First-principles data

IrRh2Al3 (P-3m1) was studied in DFT-PBE, where its aggregate compressional wave velocity V$_P$ equals 5.899 km s⁻¹, its transverse wave speed c$_T$ in a polycrystalline solid equals 3.182 km s⁻¹ and its elastic-constant Debye temperature T$_D$ equals 443.1 K.
SnGe$_3$Si$_8$ (P1, No. 1) was studied in PET-OMat-S (machine-learned potential), where its aggregate compressional wave velocity V$_P$ equals 6.351 km s⁻¹, its transverse wave speed c$_T$ in a polycrystalline solid equals 3.797 km s⁻¹ and its elastic-constant Debye temperature T$_D$ equals 444.9 K.
columbium was studied in DFT-PBEsol, where its aggregate compressional wave velocity V$_P$ equals 5.068 km s⁻¹, its transverse wave speed c$_T$ in a polycrystalline solid equals 1.929 km s⁻¹ and its elastic-constant Debye temperature T$_D$ equals 251.2 K. In experiments on Nb (Im-3m), the longitudinal speed of sound is 5100 m/s (bcc, 293 K), the transverse speed of sound is 2100 m/s (bcc) and the Debye temperature is 275 K (compiled low-temperature limit).
B1 sodium bromide was studied in TPSS, where its aggregate compressional wave velocity V$_P$ equals 3.247 km s⁻¹, its transverse wave speed c$_T$ in a polycrystalline solid equals 1.891 km s⁻¹ and its elastic-constant Debye temperature T$_D$ equals 207.7 K. In experiments on it, the longitudinal speed of sound is 3.284 km/s (298 K), the transverse speed of sound is 1.928 km/s (rock salt, 298 K, Hill average of single-crystal elastic constants, ultrasonic pulse) and the Debye temperature is 225 K (rocksalt, calorimetric, low-temperature limit).
Sn2Si3Ge11 (Pm) was studied in SevenNet-l3i5 (machine-learned potential), where its aggregate compressional wave velocity V$_P$ equals 4.428 km s⁻¹, its transverse wave speed c$_T$ in a polycrystalline solid equals 2.356 km s⁻¹ and its elastic-constant Debye temperature T$_D$ equals 269.9 K.
germanium was studied in DFT (LDA), where its aggregate compressional wave velocity V$_P$ equals 5.151 km s⁻¹, its transverse wave speed c$_T$ in a polycrystalline solid equals 3.166 km s⁻¹ and its elastic-constant Debye temperature T$_D$ equals 372.0 K. When it is measured, the longitudinal speed of sound is 5.295 km/s (cubic, 0 K), the transverse speed of sound is 3.1 km/s (293 K) and the Debye temperature is 370 K (diamond structure, approximate value).
Within DFT-PBE, antiperovskite Ca3SnO (Pm-3m) (remark: doubtful) is found to have an aggregate compressional wave velocity V$_P$ of 5.572 km s⁻¹, a transverse wave speed c$_T$ in a polycrystalline solid of 3.504 km s⁻¹ and an elastic-constant Debye temperature T$_D$ of 403.9 K.
ordered AlAs$_{0.25}$P$_{0.75}$ (P-43m, No. 215) was studied in PET-MAD-S 1.6+D3(BJ) (machine-learned potential), where its aggregate compressional wave velocity V$_P$ equals 7.118 km s⁻¹, its transverse wave speed c$_T$ in a polycrystalline solid equals 4.065 km s⁻¹ and its elastic-constant Debye temperature T$_D$ equals 489.1 K.